| crystal | symmetry | system | functional | computed smallest direct gap [eV] | experiment |
|---|---|---|---|---|---|
| cubic GeTe | Fm-3m | - | GGA-PBE | 0.348 | - |
| zinc silicon nitride | R3m, No. 160 | - | PBE0@PBE | 2.898 | - |
| tantala | Cmmm, No. 65 | biaxially strained by +0.5% in the (001) plane | rev-vdW-DF2 | 2.891 | unstrained Ta2O5 (Amm2): band gap 4.0 eV (powder, diffuse reflectance) |
| aluminum arsenide | - | - | DFT-LDA | 1.669 | smallest direct gap 2.95 eV (cubic) |
| ZnCdCl₄ | - | nanosheet, both in-plane lattice constants changed by +3% | GGA-PBEsol | 3.794 | - |
| cubic LAO | - | biaxially strained by +1.6% in the (001) plane | GW (G0W0@PBE) | 4.562 | unstrained LaAlO3 (perovskite, R-3c): band gap 5.6 eV |
| SnSi₃O₈ | P3, No. 143 | under 1.5 GPa | GGA-PBEsol | 3.498 | - |
| AlGa₃As₄ | Pmm2, No. 25 | under uniaxial strain of +3% in the [100] direction, other dimensions fixed | HSE06@PBE | 1.239 | Ga0.75Al0.25As (alloy, F-43m): band gap 1.81 eV (film, 300 K, direct, reflectivity) |